Task: estimate the RPBE result for FeSe (Fm-3m) (remark: not the ground state).
Answer: magnetic moment 1.65 Bohr magnetons per atom

Q: What does GGA-PBEsol give for TaV$_{2}$MoS$_{6}$ (R3) (remark: doubtful)?
A: The magnetic moment is 0.26 Bohr magnetons per atom.

Q: What does LDA give for MnVO4 (Cmmm)?
A: The magnetic moment is 0.47 Bohr magnetons per atom.

Task: estimate the GGA-PBE result for Fe$_{6}$PbCSn$_{3}$ (P6$_{3}$/mmc).
Answer: magnetic moment 0.99 Bohr magnetons per atom

Q: What does GGA-PBEsol give for Fe6AgNi (P-6m2) (remark: doubtful)?
A: The magnetic moment is 1.39 Bohr magnetons per atom.

Q: What does AM05 give for HfMn$_{3}$Fe$_{3}$SiGe$_{5}$ (P2)?
A: The magnetic moment is 0.72 Bohr magnetons per atom.

Task: estimate the r²SCAN result for Ba3SrNi4F16 (Cm).
Answer: magnetic moment 0.00 Bohr magnetons per atom

Task: estimate the PBE+U result for Cr$_{2}$OSe (R-3m) (using the Mn$_{2}$OSe cell parameters).
Answer: magnetic moment 2.00 Bohr magnetons per atom

Task: estimate the HSE06 result for HfNbV$_{2}$O$_{8}$ (P2) (FM state).
Answer: magnetic moment 0.25 Bohr magnetons per atom

Q: What does vdW-DF-cx give for Mn$_{3}$Ru$_{3}$Ge$_{2}$ (Amm2) (using the Mn$_{3}$Co$_{3}$Ge$_{2}$ cell parameters)?
A: The magnetic moment is 0.75 Bohr magnetons per atom.

Q: What does LDA give for Fe$_{3}$CoPtNi (P4mm)?
A: The magnetic moment is 1.76 Bohr magnetons per atom.

Q: What does RPBE give for Ca$_{2}$HfMnBi$_{4}$ (P-4m2)?
A: The magnetic moment is 0.38 Bohr magnetons per atom.

Q: What does PW91 give for Fe$_{3}$Sn (P6$_{3}$/mmc) (FM state)?
A: The magnetic moment is 1.64 Bohr magnetons per atom.
In the lab, Fe3Sn (P63/mmc) shows a saturation moment per atom of 1.7 μB (single crystal, 2 K, SQUID magnetometry).

Task: estimate the GGA-PBEsol result for L12 Ni$_{3}$Fe (under biaxial strain of -1.2% in the (001) plane).
Answer: magnetic moment 1.17 Bohr magnetons per atom
Measurements on unstrained Ni3Fe (Cu3Au type, Pm-3m) find a saturation moment per atom of 1.2 μB (ordered, approximate).

Task: estimate the GGA-PBEsol result for MoTiTe$_{4}$ (P4/mmm) (under biaxial strain of -1.5% in the (001) plane).
Answer: magnetic moment 0.36 Bohr magnetons per atom

Task: estimate the GGA-PBE result for Y2MoN2O2 (P-6m2) (at 2.5 GPa).
Answer: magnetic moment 0.14 Bohr magnetons per atom